Calculated properties

formula  symmetry  system  method  result  experimental value
V2InN  P63/mmc  -  DFT-PBEsol  volume 12.8 Å³/atom  -
trigonal BaSr₂MgSi₂O₈  P3̄m1  -  DFT-r2SCAN  calculated band-gap energy 5.76 eV  -
tetragonal Ag₂InGaS₄  I4̄2m  -  DFT-HSE06  calculated lowest direct bandgap 1.53 eV; calculated energy gap including spin-orbit interaction 1.51 eV  -
rhombohedral ZnAlAsSe  R3m  -  DFT-HSE06  calculated lowest direct bandgap 2.36 eV; calculated energy gap including spin-orbit interaction 2.25 eV; density 4.44 g cm⁻³; E_hull (compound itself excluded from the hull) 4 meV/atom  -
hexagonal perovskite Ba₅Nb₄O₁₅  -  NSP calculation  DFT-r2SCAN  volume 14.4 Å³/atom  Ba5Nb4O15 (P-3m1): volume 14.28 Å³/atom (298 K, diffraction)
triclinic Ru₁₁ReO₄₈  P1  -  r2SCAN+rVV10  density 3.97 g cm⁻³; E_hull (compound itself excluded from the hull) 111 meV/atom; E_coh 4.36 eV per atom  -
rhombohedral Mg₃IrO₆  R3̄  -  DFT-r2SCAN  density 5.54 g cm⁻³; E_hull (compound itself excluded from the hull) 27 meV/atom; E_coh 5.00 eV per atom  -
delta-Pd₂Al₃  -  -  DFT-r2SCAN  compression modulus 141 GPa  -